First-principles data

With r2SCAN, we obtain for Y6Zn3HgIn2 (I4mm) a density of 6.575 g/cm³, a mean distance to the nearest neighbour of 3.132 Å, a lattice constant a of 5.086 Å, a lattice constant c of 22.65 Å, a mean distance from Zn to its 14 nearest neighbours of 3.332 Å and a mean distance from Hg to its 14 nearest neighbours of 3.364 Å.
With rVV10, we obtain for Ge₃S₂Se₃Te (P3m1) a density of 5.081 g/cm³, a mean distance to the nearest neighbour of 2.616 Å, a lattice constant a of 3.618 Å, a lattice constant c of 18.64 Å and a mean distance from the Ge site to its 6 nearest neighbours of 2.657 Å.
Calculations on WIn₂PO₈ (Cmmm) with r2SCAN yield a density of 7.229 g/cm³, a mean distance to the nearest neighbour of 1.835 Å, a lattice constant a of 6.491 Å, a lattice constant b of 6.693 Å, a lattice constant c of 6.054 Å and a mean distance from the P site to its 6 nearest neighbours of 1.750 Å.
Calculations on CsYS₂ (P6₃/mmc) with PBEsol yield a density of 4.259 g/cm³, a mean distance to the nearest neighbour of 2.914 Å, a lattice constant a of 4.034 Å, a lattice constant c of 15.82 Å and a mean distance from the Y site to its 6 nearest neighbours of 2.748 Å.
Calculations on YZrPt₄Al₂ (P6̄m2) with r2SCAN yield a density of 11.75 g/cm³, a mean distance to the nearest neighbour of 2.661 Å, a lattice constant a of 4.287 Å, a lattice constant c of 9.005 Å and a mean distance from the Zr site to its 14 nearest neighbours of 3.058 Å.
Calculations on antifluorite dicalcium germanide (biaxially strained by +0.75% in the (001) plane) with r2SCAN yield a density of 2.707 g/cm³, a mean distance to the nearest neighbour of 3.122 Å, a shortest distance from Ge to its first shell of neighbours of 3.122 Å, a longest distance from Ge to its first shell of neighbours of 3.122 Å and a strain normal to the (001) plane of -0.229 %.
Measurements on unstrained YN (cubic, Fm-3m) find a density of 5.9 g/cm³ (theoretical density). Calculations on rock salt yttrium mononitride (+1.5% [001] uniaxial strain) with HSE06 yield a density of 5.825 g/cm³, a mean distance to the nearest neighbour of 2.433 Å, a shortest distance from N to its first shell of neighbours of 2.433 Å, a longest distance from N to its first shell of neighbours of 2.477 Å and a mean transverse strain of -0.308 %.
Calculations on SnPtS₄ (P2/m) with r2SCAN yield a density of 6.042 g/cm³, a mean distance to the nearest neighbour of 2.422 Å, a lattice constant a of 5.444 Å, a lattice constant b of 3.744 Å, a lattice constant c of 5.962 Å and a β of the conventional cell of 90.74 °.
Calculations on Ti₅W₄ (P3̄m1) with r2SCAN yield a density of 11.09 g/cm³, a mean distance to the nearest neighbour of 2.575 Å, a lattice constant a of 4.578 Å, a lattice constant c of 8.039 Å and a mean distance from the Ti site to its 8 nearest neighbours of 2.791 Å.
Calculations on Ca2FeO3 (P-3m1) with r2SCAN yield a density of 4.156 g/cm³, a mean distance to the nearest neighbour of 2.282 Å, a lattice constant a of 3.293 Å, a lattice constant c of 7.830 Å and a mean distance from the Fe site to its 6 nearest neighbours of 2.206 Å.
With r2SCAN, we obtain for Mg₃SiO (Pm3̄m) a density of 2.652 g/cm³, a mean distance to the nearest neighbour of 2.265 Å, a lattice constant a of 4.184 Å and a mean distance from the Si site to its 12 nearest neighbours of 2.959 Å.
With rVV10, we obtain for Ge₃SSeTe₄ (P3m1) a density of 5.606 g/cm³, a mean distance to the nearest neighbour of 2.800 Å, a lattice constant a of 3.797 Å, a lattice constant c of 19.91 Å and a mean distance from the Ge site to its first shell of neighbours of 2.860 Å.
Calculations on K2Na2SiO4 (C2/m) with r2SCAN yield a density of 2.948 g/cm³, a mean distance to the nearest neighbour of 2.058 Å, a lattice constant a of 12.11 Å, a lattice constant b of 3.140 Å, a lattice constant c of 8.224 Å and a β of the conventional cell of 128.8 °.
With HSE06, we obtain for MgZn₂Te₃ (Imm2) a density of 4.871 g/cm³, a mean distance to the nearest neighbour of 2.682 Å, a lattice constant a of 4.408 Å, a lattice constant b of 13.27 Å, a lattice constant c of 6.271 Å and a mean distance from the Mg site to its 4 nearest neighbours of 2.786 Å.
With r2SCAN, we obtain for Al₆N₄PAs (P3m1) a density of 3.310 g/cm³, a mean distance to the nearest neighbour of 1.986 Å, a lattice constant a of 3.355 Å and a lattice constant c of 16.66 Å.
Calculations on AgAu5Sn2 (I4/mmm) with r2SCAN yield a density of 14.53 g/cm³, a mean distance to the nearest neighbour of 2.972 Å, a lattice constant a of 6.094 Å, a lattice constant c of 8.189 Å and a mean distance from the Sn site to its 12 nearest neighbours of 2.997 Å.
Calculations on Tl₂NaInF₆ (I4/m) with PBEsol yield a density of 6.755 g/cm³, a mean distance to the nearest neighbour of 2.257 Å, a lattice constant a of 6.093 Å, a lattice constant c of 8.747 Å and a mean distance from the Tl site to its 12 nearest neighbours of 3.070 Å.
Calculations on Nb5Mn (Cmmm) with r2SCAN yield a density of 8.583 g/cm³, a mean distance to the nearest neighbour of 2.693 Å, a lattice constant a of 4.654 Å, a lattice constant b of 13.45 Å, a lattice constant c of 3.211 Å and a mean distance from the Mn site to its 8 nearest neighbours of 2.734 Å.
Calculations on NaRbTa2S4 (P-3m1) with r2SCAN yield a density of 6.446 g/cm³, a mean distance to the nearest neighbour of 2.630 Å, a lattice constant a of 3.426 Å, a lattice constant c of 15.17 Å and a mean distance from the Rb site to its 6 nearest neighbours of 3.207 Å.
With r2SCAN, we obtain for Mg4Te3Se (Amm2) a density of 3.506 g/cm³, a mean distance to the nearest neighbour of 2.689 Å, a lattice constant a of 4.543 Å, a lattice constant b of 10.96 Å, a lattice constant c of 10.64 Å and a mean distance from the Mg site to its 4 nearest neighbours of 2.744 Å.
Calculations on FeNi₇ (Fm3̄m) with r2SCAN yield a density of 9.064 g/cm³, a mean distance to the nearest neighbour of 2.472 Å, a lattice constant a of 6.993 Å and a mean distance from the Ni site to its 12 nearest neighbours of 2.472 Å.
With r2SCAN, we obtain for TaGeP (P4/nmm) a density of 9.904 g/cm³, a mean distance to the nearest neighbour of 2.564 Å, a lattice constant a of 3.504 Å, a lattice constant c of 7.771 Å and a mean distance from the Ge site to its 8 nearest neighbours of 2.610 Å.
With r²SCAN+rVV10, we obtain for ordered Zr₀.₅Hf₀.₅Se₂ (C2/m) a density of 6.375 g/cm³, a mean distance to the nearest neighbour of 2.673 Å, a lattice constant a of 14.01 Å, a lattice constant b of 3.769 Å, a lattice constant c of 6.530 Å and a β of the conventional cell of 117.8 °.
Calculations on Ba2FeAuN (P4/mmm) with r2SCAN yield a density of 7.184 g/cm³, a mean distance to the nearest neighbour of 2.594 Å, a lattice constant a of 5.782 Å, a lattice constant c of 3.744 Å and a mean distance from the Fe site to its 2 nearest neighbours of 1.872 Å.
With HSE06, we obtain for GaIn₃PAs₃ (Pmm2) a density of 5.293 g/cm³, a mean distance to the nearest neighbour of 2.525 Å, a lattice constant a of 4.193 Å, a lattice constant b of 8.437 Å, a lattice constant c of 5.940 Å and a mean distance from In to its 4 nearest neighbours of 2.616 Å.
Calculations on In2SbSe (P4/mmm) with r2SCAN yield a density of 6.739 g/cm³, a mean distance to the nearest neighbour of 2.960 Å, a lattice constant a of 4.232 Å, a lattice constant c of 5.920 Å and a mean distance from the Se site to its 6 nearest neighbours of 2.982 Å.
Calculations on Ta₂Zr₂CN (P3m1) with r2SCAN yield a density of 10.53 g/cm³, a mean distance to the nearest neighbour of 2.221 Å, a lattice constant a of 3.180 Å, a lattice constant c of 10.27 Å and a mean distance from the Zr site to its 3 nearest neighbours of 2.298 Å.
Calculations on TaV2Mo3 (Cmmm) with PBEsol yield a density of 10.65 g/cm³, a mean distance to the nearest neighbour of 2.629 Å, a lattice constant a of 4.399 Å, a lattice constant b of 13.05 Å, a lattice constant c of 3.099 Å and a mean distance from the Ta site to its 8 nearest neighbours of 2.708 Å.
With r2SCAN, we obtain for Ti₄PdHg (P4/mmm) a density of 8.104 g/cm³, a mean distance to the nearest neighbour of 2.788 Å, a lattice constant a of 3.102 Å, a lattice constant c of 10.62 Å and a mean distance from the Ti site to its first shell of neighbours of 2.976 Å.
Calculations on HgPb₃S₃Se (Pmmm) with r2SCAN yield a density of 7.983 g/cm³, a mean distance to the nearest neighbour of 2.927 Å, a lattice constant a of 4.203 Å, a lattice constant b of 5.904 Å, a lattice constant c of 8.359 Å and a mean distance from the Hg site to its 6 nearest neighbours of 2.913 Å.
When CaBe2As2 (P-3m1) is measured, a = 3.876 Å (Guinier powder X-ray diffraction). Calculations on CaBe₂As₂ (P3̄m1) with PBEsol yield a density of 3.991 g/cm³, a mean distance to the nearest neighbour of 2.435 Å, a lattice constant a of 3.851 Å, a lattice constant c of 6.736 Å and a mean distance from the Be site to its 7 nearest neighbours of 2.519 Å.
With r2SCAN, we obtain for TiTa₂Si₆ (C222) a density of 7.484 g/cm³, a mean distance to the nearest neighbour of 2.557 Å, a lattice constant a of 4.744 Å, a lattice constant b of 8.247 Å, a lattice constant c of 6.559 Å and a mean distance from the Ta site to its 10 nearest neighbours of 2.690 Å.